Formula  Symmetry  observed  Method  Mean atomic volume [Å3/atom]
cubic ordered PtSe0.25S0.75  Pm-3m, #221  -  SevenNet-l3i5 (machine-learned potential)  17.1
Hf4GePN2  P-6m2  -  PET-MAD-S 1.6 (machine-learned potential)  14.9
Cs2ZnSnSe4  I-42m  -  GAM  35.9
trigonal Nb2Mo2Co3  P3m1, #156  -  PBEsol  13.5
tetragonal ordered Mg0.4Cd0.2Zn0.4Te  I-4m2, #119  -  PET-OMAD-S (machine-learned potential)  31.3
TiAgCuAl  F-43m  -  r2SCAN  15.0
monoclinic Pb3SeSTe  C2/c, #15  -  r2SCAN  30.4
NiCo3Al4  Cmmm  -  r2SCAN  11.4
Co4Ni  I4/m  -  r2SCAN  10.7
orthorhombic LaPd2Au  Pmma, #51  -  r2SCAN  20.6
monoclinic Mn2Fe  C2/c, #15  -  MACE-MPA-0 (machine-learned potential)  10.6
Ga2O3  Pbcn  Ga2O3 (C2/m): volume 10.44 Å³/atom (273 K, diffraction)  SevenNet-l3i5 (machine-learned potential)  9.8